Formula  Symmetry  System  experimental value  Theory  Remark  Result
Ti3V2N5  Immm, No. 71  -1% [100] uniaxial strain  -  r2SCAN  -  near-Fermi-level density of states (DOS, window half-width ≈ 0.2 eV) 0.627 states/eV per atom; elastic strain energy 1.371 meV atom⁻¹; uniaxial tensile stress (negative in compression) -4.494 GPa
tetragonal barium titanate  P4mm, No. 99  -1.5% [001] uniaxial strain  unstrained BaTiO3 (P4mm): electron mass = 6.5 m_e  GLLB-SC  -  electron effective mass 0.87 m₀
TiSi2C3  P3m1, No. 156  -  -  LDA  -  harmonic average of the effective mass of holes over crystal directions 0.451 m₀
TiMoTe4  -  free-standing 2D crystal, uniaxially strained by +1% along a shortest lattice vector  -  rev-vdW-DF2  -  near-Fermi-level density of states (DOS, window half-width ≈ 0.2 eV) 0.718 states/eV per atom
CrN  I4/mmm  +1.2% biaxial strain in the (001) plane  unstrained CrN (Fm-3m): volume = 8.92 Å³/atom (diffraction)  MACE-MPA-0 (machine-learned potential)  -  V/N 8.8 Å^3/atom
W2MoS5Se  Cm  +2% uniaxial strain along [010]  -  PBE+D3(BJ)  -  harmonic average of the effective mass of holes over crystal directions 0.646 m₀; elastic strain energy 4.510 meV atom⁻¹; uniaxial tensile stress (negative in compression) 4.075 GPa
TiNbW2Co8  P3m1, No. 156  (11-20) biaxial strain, ε∥ = +2.25%, ε⊥ = 0  -  PBEsol  -  near-Fermi-level density of states (DOS, window half-width ≈ 0.4 eV) 1.533 states/eV per atom; spin polarisation in the vicinity of the Fermi level -4.76 %; largest local magnetic moment (spin contribution) 0.607 Bohr magnetons; elastic strain energy 21.16 meV atom⁻¹; average of the two in-plane principal stresses (tension taken as positive) 12.38 GPa
vacancy-ordered double perovskite rubidium hexachlorotitanate  Fm-3m, No. 225  -  -  GW (G0W0 from PBE)  -  calculated smallest direct gap 4.951 eV
RbIn2FeF10  Pmma, No. 51  -  -  r2SCAN  -  net spin moment 0.00 Bohr magnetons per atom
Mg2CrMoO8  Amm2  -  -  HSE06  doubtful: the run may have ended in a false, metastable or unconverged electronic or spin state  calculated band gap 3.89 eV
TaMoN  R3m, No. 160  -  -  PBE  without LO-TO splitting  highest Γ-point phonon frequency 602 cm-1
NiAuSn8  C222  -2.25% uniaxial strain along [010]  -  MACE-MPA-0 (machine-learned potential)  -  V/N 24.5 Å^3/atom
MoTe2 (molybdenum ditelluride)  -  free-standing 2D crystal, uniaxially strained by +4.8% along a shortest lattice vector  -  PBEsol  -  lowest zone-centre optic mode frequency (negative when imaginary) 116.6 cm-1
Fe2Pt3Ni3  Cmmm, No. 65  20 GPa  -  LDA  -  near-Fermi-level density of states (DOS, window half-width ≈ 0.2 eV) 0.992 states/eV per atom; spin polarisation in the vicinity of the Fermi level -49.31 %; largest local magnetic moment (spin contribution) 2.866 Bohr magnetons
Ca2TiSnO6  Pmm2, No. 25  -  -  rigid-ion Morse (force field)  doubtful  G_Hill 99.30 GPa; VRH Young's modulus 248.5 GPa; Poisson's ratio (Hill) 0.251; polycrystalline longitudinal sound velocity 8.003 km/s; polycrystalline transverse sound velocity 4.612 km/s; elastic Debye temperature θD 662.5 K
LuTaP2Cl2  R-3m, No. 166  -  -  PET-OMat-S (machine-learned potential)  -  lowest zone-centre optic mode frequency (negative when imaginary) -93.00 cm-1
Ga4AlP5  Imm2, No. 44  ε_biax = -0.5% in the (010) plane  -  PBE  -  harmonic average of the effective mass of holes over crystal directions 0.233 m₀; elastic strain energy 0.615 meV atom⁻¹; average of the two in-plane principal stresses (tension taken as positive) -0.868 GPa
CuBiSCl2  Cmcm, No. 63  -  band gap = 1.44 eV (polycrystal, optical transmission)  HSE06  -  calculated smallest direct gap 1.665 eV
TaMnAl10  P312, No. 149  -  -  PBEsol  -  V/N 15.1 Å^3/atom
Cd3S2Se  P-3m1  +1.5% biaxial strain in the (10-10) plane  -  PET-OMat-S (machine-learned potential)  -  elastic strain energy 3.389 meV atom⁻¹; average of the two in-plane principal stresses (tension taken as positive) 1.626 GPa
PbZrO3  Amm2  -3% biaxial strain in the (100) plane  -  PBEsol  without LO-TO splitting  highest Γ-point phonon frequency 635 cm-1
HfSn3Se6S2  -  free-standing 2D crystal  -  r2SCAN  -  electron effective mass 0.30 m₀
Zn2SSe  P3m1  +2% biaxial strain in the (0001) plane  -  LDA  -  V/N 21.1 Å^3/atom
Ca2MnNbO6  P21/c, No. 14  -  -  PBE+U  -  formation energy from the elements -3.01 eV atom⁻¹
CaMgAsI  Pmm2, No. 25  ε_biax = +3% in the (001) plane  -  PET-OMat-S+D3(BJ) (machine-learned potential)  without LO-TO splitting  highest Γ-point phonon frequency 326 cm-1
SnMgO2  P4mm, No. 99  -  -  PBEsol+D3  doubtful: it relaxed to a cell whose proportions differ from the given one's by over 8%  V/N 16.6 Å^3/atom
C40 niobium disilicide  -  +1.5% [1-100] uniaxial strain  -  revPBE  -  near-Fermi-level density of states (DOS, window half-width ≈ 0.2 eV) 0.380 states/eV per atom
NbMoIr6  P-6m2, No. 187  -  -  SevenNet-0 (machine-learned potential)  -  V/N 15.0 Å^3/atom
YAlO3  R-3c  -  -  PBE  -  electron effective mass 1.04 m₀
LuFePt  Imma, No. 74  -  -  PET-OMat-S (machine-learned potential)  -  lowest zone-centre optic mode frequency (negative when imaginary) 83.82 cm-1
HgZnSnS4  I-4, No. 82  -4.5% strain along [110], no Poisson relaxation  -  HSE06@PBE  -  calculated band gap 2.06 eV
InAl3O6  Cm, No. 8  -  -  SevenNet-l3i5+D3(BJ) (machine-learned potential)  without LO-TO splitting  highest Γ-point phonon frequency 797 cm-1